Calculated properties

CuZnSi (F-43m) was studied in SCAN+rVV10, where its atomic volume equals 14.6 Å^3/atom. Within PBEsol, RbAg2AuS2 (C2/m) is found to have an atomic volume of 27.5 Å^3/atom. Within PET-OMat-S+D3(BJ) (machine-learned potential), C (Fd-3m) (-3% biaxial strain in the (110) plane) is found to have an atomic volume of 5.3 Å^3/atom. When unstrained C (Fd-3m) is measured, the volume is 5.67 Å³/atom (323 K, diffraction). Within BEEF-vdW, SnHgAg<sub>2</sub>S<sub>4</sub> (I-42m) is found to have an atomic volume of 26.2 Å^3/atom. PdTi<sub>5</sub> (Cmmm) was studied in r2SCAN, where its atomic volume equals 16.5 Å^3/atom. Within PBEsol, PbAg2SiS3Se (P1) is found to have an atomic volume of 22.1 Å^3/atom. beta-Si<sub>3</sub>N<sub>4</sub> (+1% biaxial strain in the (0001) plane) was studied in r2SCAN+rVV10, where its atomic volume equals 10.5 Å^3/atom. Measurements on unstrained Si3N4 (P63/m) find a volume of 10.39 Å³/atom (150 K, diffraction). MnNi3Ga2 (P-3m1) (+0.75% biaxial strain in the (0001) plane) was studied in SevenNet-0 (machine-learned potential), where its atomic volume equals 12.4 Å^3/atom. Ru<sub>2</sub>TaZr (P4/mmm) was studied in optB86b-vdW, where its atomic volume equals 16.4 Å^3/atom. Within HISS, ordered Cd<sub>0.4</sub>Hg<sub>0.6</sub>Te (R3m) is found to have an atomic volume of 34.6 Å^3/atom. VTiZr<sub>2</sub>As<sub>2</sub> (Immm) was studied in PBEsol, where its atomic volume equals 16.7 Å^3/atom. ordered HgSe<sub>0.5</sub>S<sub>0.5</sub> (P1) was studied in rVV10, where its atomic volume equals 26.4 Å^3/atom.